DFT results

VReNbS6 [Cm] by LDA -> theoretical bandgap 0.00 eV
LaPtAu2 [C2/c], +2.4% uniaxial strain along [100] by r2SCAN -> mean density of states in a window of roughly ±0.2 eV centred on E_F 0.364 states/eV per atom, elastic strain energy 2.395 meV per atom, applied uniaxial stress (σ > 0 for tension) 1.495 GPa
Au6In5 [C2/m] by MACE-MPA-0 (machine-learned potential) -> lowest q = 0 optical phonon frequency ν_opt (minus sign if imaginary) -38.46 cm⁻¹
Sc6Pd2Ga3Sn [I4mm] by r2SCAN-L (remark: doubtful: it includes the strain energy of another functional's geometry) -> enthalpy of formation -0.65 eV atom⁻¹
C6H10S6 [C2], at 6 GPa by HSE06+D3(BJ) -> volume 10.2 Å3/atom
Co2Sn3 [P63/mmc] by PET-OMat-S (machine-learned potential) (remark: without LO-TO splitting) -> highest-frequency Γ mode without LO–TO splitting 199 cm⁻¹
Sc3CoGa3Ge2 [P-62m], -0.75% uniaxial strain along [1-100] by PET-MAD-S 1.6 (machine-learned potential) -> elastic strain energy 0.477 meV per atom, applied uniaxial stress (σ > 0 for tension) -1.194 GPa
B2 NiMn, +2% uniaxial strain along [001] by HSE06 -> theoretical bandgap 0.00 eV; vs measured: unstrained NiMn (L1_0, P4/mmm): band gap = 0 eV (a metal, no gap)
cobalt metastannate (CoSnO3) [R-3], -2% uniaxial strain along [0001] by HSE06 -> lattice constant a 5.317 Å, c 13.81 Å, mass per unit volume 6.650 g cm⁻³, mean nearest-neighbour distance 2.033 Å, smallest first-neighbour distance of cobalt 2.054 Å, longest center-to-vertex distance in the Co coordination polyhedron 2.230 Å
HfSi4C5 [R3m] by r2SCAN -> enthalpy of formation -0.24 eV atom⁻¹
Ru2GeSi [P21], +2.4% biaxial strain in the (010) plane by PET-OMAD-S+D3(BJ) (machine-learned potential) -> volume 13.4 Å3/atom
cubic perovskite lanthanum titanium trioxide by mBEEF -> theoretical bandgap 0.00 eV; vs measured: LaTiO3 (phase not stated): band gap = 0.2 eV (Mott insulating phase, approximate)
α-lead(II) oxide [P4/nmm], -2% uniaxial strain along [100] by GLLB-SC -> theoretical bandgap 2.53 eV; vs measured: unstrained PbO (tetragonal alpha-PbO (litharge), P4/nmm): band gap = 1.8 eV (single crystal, reflectivity)
TiInCl6 [R-3] by PBEsol -> mass per unit volume 3.349 g cm⁻³, mean nearest-neighbour distance 2.392 Å, lattice constant a 6.186 Å, c 16.85 Å, avg. NN distance at the Cl site (2 neighbors) 2.486 Å
KH2PO3Se [Cm], +1.2% shear strain between [100] and [010] by PET-OMAD-S (machine-learned potential) -> elastic strain energy 0.136 meV per atom, stress in shear 0.244 GPa
CaCoNiGe2 [P42/mmc] by PBEsol -> magnetic moment per atom 0.13 μB per atom
C5H8NO3PS [P21/c], at 3 GPa by MACE-MPA-0+D3(BJ) (machine-learned potential) (remark: doubtful: it relaxed to a cell whose proportions differ from the given one's by over 8%) -> lowest q = 0 optical phonon frequency ν_opt (minus sign if imaginary) 62.98 cm⁻¹
HfRhAgSn [F-43m] by PBEsol (remark: without LO-TO splitting) -> highest-frequency Γ mode without LO–TO splitting 149 cm⁻¹
PbSi5C3Ge3 [P3m1], on the lattice of SnSi5C3Ge3 by r2SCAN -> mean nearest-neighbour distance 2.100 Å, avg. NN distance at the Pb site (10 neighbors) 3.246 Å
C2H6Zn [P21/c], at 2 GPa by DD-RSH-CAM -> theoretical bandgap 6.81 eV
PbWO4 [I41/amd] by vdW-DF2 -> bulk modulus 62 GPa; vs measured: PbWO4 (scheelite type, I41/a): bulk modulus = 64 GPa (high-pressure unit-cell compression)
AgNCO [R3m] by r2SCAN -> hole conductivity effective mass (directional harmonic mean) 1.255 m₀
MgAl2GeO6 [P-3m1], -2.4% biaxial strain in the (0001) plane by PET-OMAD-S+D3(BJ) (machine-learned potential) -> volume 10.1 Å3/atom
VWGe4 [C2/m] by r2SCAN -> lattice constant a 8.814 Å, length of lattice vector b 3.295 Å, c 6.574 Å, mass per unit volume 9.846 g cm⁻³, mean nearest-neighbour distance 2.653 Å, conventional-cell β 111.9 deg
NiAl2S4 [C2/m] by HISS -> theoretical bandgap 3.33 eV
LaYScAlO6 [R3], -0.5% uniaxial strain along [11-20] by LDA -> elastic strain energy 0.224 meV per atom, applied uniaxial stress (σ > 0 for tension) -1.201 GPa
La2Te2HF [P-6m2] by PBEsol -> volume 22.6 Å3/atom
Sr2Zn4Ga3Sn [P-4m2] by r2SCAN -> volume 21.2 Å3/atom
Tl2Ga2S3Se [R3m] by rev-vdW-DF2 (remark: doubtful: the gap is so narrow that the bands may be crossed or inverted) -> theoretical bandgap 0.06 eV
Cr4PtPdNi2 [Cmmm], at 10 GPa by PBEsol -> lattice constant a 5.033 Å, length of lattice vector b 9.955 Å, c 3.679 Å, mass per unit volume 11.29 g cm⁻³, mean nearest-neighbour distance 2.350 Å, avg. NN distance at the Cr site (12 neighbors) 2.538 Å
Ru3Co2Rh3 [Pmm2], +1.5% shear strain between [010] and [001] by PBEsol -> magnetic moment per atom 0.26 μB per atom
Sr4HgPb2 [R-3m] by PBEsol (remark: without LO-TO splitting) -> highest-frequency Γ mode without LO–TO splitting 112 cm⁻¹